When Ni4AuSn3 (P4/mmm) is calculated with r2SCAN, the calculated density is 10.93 g cm⁻³, the average nearest-neighbour interatomic distance is 2.668 Å, the a-axis lattice constant is 4.406 Å, the c lattice constant is 6.164 Å and the Sn-site bond distance averaged over the first neighbor shell is 2.735 Å.

We ran HSE06 on NbPd2 (Immm) (-1% biaxial strain in the (100) plane) and found that its calculated Eg is 0.00 eV.

We ran HSE06 on La2C2P4ClF (Pm) and found that its E_f is -0.84 eV per atom.

When Li2ReBr4Cl2 (P-1) is calculated with optB86b-vdW (remark: not the ground state; doubtful), the harmonic mean of the directional hole effective masses is 1.913 m_e.

We ran PET-OMAD-S (machine-learned potential) on CuInSe2 (R3m) and found that its modulus of rigidity (Hill average) is 19.10 GPa, its E_VRH is 51.43 GPa, its elastic stiffness coefficient c11 is 93.66 GPa, its elastic stiffness coefficient c12 is 47.33 GPa, its elastic stiffness coefficient c13 is 31.46 GPa and its elastic stiffness coefficient c33 is 95.34 GPa. When CuInSe2 (I-42d) is measured, the shear modulus is 21.81 GPa (polycrystal, 295 K, from pulse-echo speeds of sound). When CuInSe2 (chalcopyrite, I-42d) is measured, the Young's modulus is 68.8 GPa (ultrasound).

We ran r²SCAN+rVV10 on Zr3CuZn2 (P4/mmm) (on the lattice of Ti3CuZn2) and found that its mean density of states in a window of roughly ±0.2 eV centred on EF is 0.711 states/eV per atom.

When Li2TiF6 (P-31m) (+1.12% shear strain between [0001] and [1-100]) is calculated with r2SCAN, the lowest q = 0 optical phonon frequency ν_opt (minus sign if imaginary) is 181.2 1/cm, the direction-averaged optical dielectric constant is 2.461 and the directionally averaged long-wavelength refractive index is 1.569.

When CaBi2O4 (R-3m) is calculated with rVV10 (remark: without LO-TO splitting), the top zone-centre optical mode is 637 1/cm.

When RuCuZnSn (F-43m) is calculated with MACE-MPA-0 (machine-learned potential), the elastic stiffness coefficient c11 is 134.8 GPa, the elastic stiffness coefficient c12 is 137.2 GPa and the elastic stiffness coefficient c44 is 55.96 GPa.

When ordered In0.5Al0.5S0.25Se0.75 (Cm) is calculated with LDA (remark: doubtful), the me* is 0.41 m_e.

We ran Stillinger-Weber (force field) on hexagonal ZnTe (P63mc) (+5.4% shear strain between [1-100] and [11-20]) and found that its strain energy Es is 5.407 meV/atom and its τ_shear is 1.176 GPa.

When Y4Zr4PbSb3 (I4mm) is calculated with HSE06, the mean density of states in a window of roughly ±0.4 eV centred on EF is 0.634 states/eV per atom and the ΔH_mix relative to YZrPb (P4/nmm) and YZrSb (P4/nmm) is -0.434 meV/atom.